Computed values

| crystal | space group | case | method | remark | result | lab value |
|---|---|---|---|---|---|---|
| bcc Ta | - | substitutional vanadium impurity | DFT (PBEsol) | - | solute local moment 0.0 μB; change in total magnetic moment due to the defect 0.0 μB | - |
| near-interface As dangling bond backed by Al, Ga and In (one each) in an Al2O3 on As-terminated In0.5Ga0.5As(001) stack | - | 1.0 Å into the In0.5Ga0.5As from interface 2, the lower As-terminated (001) face of In0.5Ga0.5As against Al2O3, total charge +1, reaction: As-H + H on an anion → bare As + H2 | r²SCAN + harmonic transition-state theory | one path at one site in one model; the bonds that change differ from those named; an end point may not be fully relaxed; more than one step, with one saddle converged; only H's modes are counted, with one too many at the saddle; no tunnelling; not checked against measurements | hydrogen/deuterium rate ratio of the back reaction at 125 °C 1.0; hydrogen/deuterium rate ratio of the back reaction at 400 °C 1.0 | - |
| Al | No. 225 | cleavage through a sheet of Pd on Al sites in the (111) plane, 3.63 Pd per nm² or 1 per 4 primitive cells of the plane, neutral cell, cut between atomic planes 2.30 Å apart | RPBE on rescaled r²SCAN geometries | not checked against measurements | change in work of separation per Pd solute atom vs. the undoped crystal, without surface relaxation 0.02 eV; maximum traction under rigid separation (estimated at the r2SCAN peak-traction opening) 11.3 GPa; relative change in cohesive strength vs. the pure crystal (estimated at the r2SCAN peak-stress separation) 4.4 % | - |
| aqueous cleavage of the Si-Si bond of SiH-Si under the dimer of a nine-atom cage cut from Si(100) and capped with H (a cluster model of silicon) by water | - | 3 further explicit waters, in pure water, direct path with no adduct | PBE0-D3(BJ)/SMD//B3LYP-D4 | this method missed its lab check; the change with temperature is unreliable | per-bond log10 TST rate (rate in s⁻¹) in water alone at T = 80 °C -7.4; per-bond log10 TST rate (rate in s⁻¹) in water alone at T = 160 °C -5.2 | - |
| gas-phase reaction ZrCl3(O2CH)⁻ → ZrCl3 + O2CH⁻ | - | - | ωB97M-V//ωB97X-D3(BJ) | not checked against measurements | energy of dissociation at 0 K 3.32 eV | - |
| surface reaction SiH2OH_ads → SiH2_ads + OH_ads over Ru(10-11) | - | - | r²SCAN+rVV10//rev-vdW-DF2 | the same calculation in rev-vdW-DF2 missed its lab check; the barrier may be far too high, as the path may not begin at the reactant's lowest pose; no saddle, as the path falls straight to the products | forward barrier on the proposed reaction coordinate, measured from the adsorbed reactant 1.03 eV | - |
| fluorosilicate glass (SiOF) with 7% F (modelled as Si36F8O68) | - | reaction Si-F + HBr → Si-Br + HF of one molecule with one Si-F bond, at one 1.58 Å bond picked as typical, with the attacked Si bonded to F at 1.58, O at 1.60, O at 1.60 and O at 1.63 Å, and the leaving F to 1 Si | PBE0-D3(BJ) on r²SCAN+rVV10 geometries | barely checked against measurements; the glass is a bond-switching model; probably about 0.2 eV too low, to judge by coupled cluster on molecules | transition-state energy relative to the gas-phase molecule and pristine glass 1.67 eV; E_act with respect to the molecule's most favorable state next to the bond 1.78 eV | - |
| entrance-channel complex for gas-phase formation of In(SiCl3)Cl2 from InCl3 and SiCl2 by insertion | - | singlet | ωB97X-D3(BJ) | - | entropy change from the isolated reactants at 298 K and 1 bar -162.6 J/(mol K); d(In–Cl) of the additional bond between the reactants 2.46 Å; In-Cl Mayer bond order (extra bond between the reactants) 0.54; sum of Hirshfeld atomic charges Σq over the fragment from reactant 1 -0.01 e | - |
| the aqueous half-reaction [SnF(H2O)5]³⁺ + 2 e⁻ ⇌ [SnF(H2O)3]⁺ + 2 H2O | - | - | ωB97M-V/SMD//B3LYP-D4 with 12 explicit outer waters | the method's mean absolute error on like measurements is 0.19 V | standard-state reduction potential referenced to SHE 0.29 V | - |
| AlN(0001) with a mixed 3:1 NH2:NH3 termination, one group on every top Al atom | - | reaction Mo(C6H6)2 → Mo(C6H6)* + C6H6, 1.00 nm² cell, gas at 10 Pa | transition-state theory on rev-vdW-DF2//r²SCAN+rVV10 | this method missed its lab check on sticking probabilities; a lower path may exist; an upper limit; from a constrained structure, not a true saddle; the polar slab has an unscreened field; with estimated vibrations | Arrhenius activation energy of the surface reaction starting from the adsorbed state at 250 °C 2.06 eV; log10(k/s⁻¹) from the adsorbed state at 250 °C -7.9 | - |
| amorphous 3:2:1 indium-gallium-zinc oxide | - | O atom (bonded to 2 In, 1 Ga and 1 Zn; to 1 In, 1 Ga and 1 Zn without the defect; 3.04 Å from the defect) at an O vacancy holding two H (charge 0; as two H on metals; the missing O was bonded to 2 In and 1 Zn; nearest metals In at 2.0 Å, Zn at 2.3 Å, In at 2.4 Å, Ga at 2.8 Å and Ga at 3.4 Å) | r2SCAN meta-GGA | not checked against measurements; a learned potential made the glass; with the core hole its sign may differ | initial-state O 1s core-level binding energy shift relative to the O average in the defect-free film 0.21 eV; defect-induced initial-state shift in the O 1s binding energy of the same atom 0.38 eV | - |
| CrB-type YGe | Cmcm | axes c < a < b | DFT (PBEsol) | - | unit cell dimension a 4.245 Å; b-axis lattice constant 10.614 Å; unit cell dimension c 3.911 Å | a = 4.262, b = 10.694, c = 3.941 Å (powder, diffraction, on the paper's own axes) |
| the reaction cyclo[CH(O)CHCHCHCH]* → (Cp)* + O* on Rh(111) | - | - | rev-vdW-DF2 | not checked against measurements | Δ_rE for separately adsorbed species -0.99 eV | - |
| GaInO4Zn | No. 10 | N incorporated on the O sublattice adjacent to Al incorporated on the Ga sublattice, with its cations ordered, in its lowest form at each charge | r2SCAN meta-GGA | the pair may not be bound; not checked against measurements | minimum principal component of the elastic dipole tensor, charge state -1, Fermi level at the valence band maximum (positive for expansion) -3.4 eV; elastic dipole tensor, middle principal component, q = -1, E_F at VBM, positive if the defect expands the lattice -2.6 eV; highest principal component of the elastic dipole tensor, P_max (charge state -1, Fermi level at the valence band maximum, positive for expansion of the host) -0.7 eV | - |
| CNb2S MAX phase | - | r2SCAN structure | PBEsol + Boltzmann transport with a constant mean free path | the same calculation in r2SCAN missed its lab check; so anisotropic that a polycrystal's value can lie far from the mean | apparent Hall density at T = 295 K based on the magnitude of the average R_H 19.5 ×10²² cm⁻³; μ_H/λ at 295 K (mean free path λ in nm) 0.279 cm² V⁻¹ s⁻¹ | - |
| CH3CNCH3 on Si-terminated MnP-type RhSi(011), axes b < a < c | - | - | rev-vdW-DF2 | - | shortest C–Rh bond length between adsorbate and surface 2.03 Å; shortest N–Si bond length between adsorbate and surface 1.83 Å; carbon–carbon bond length in the adsorbate 1.50 Å; max. C-N bond length (adsorbate) 1.46 Å | - |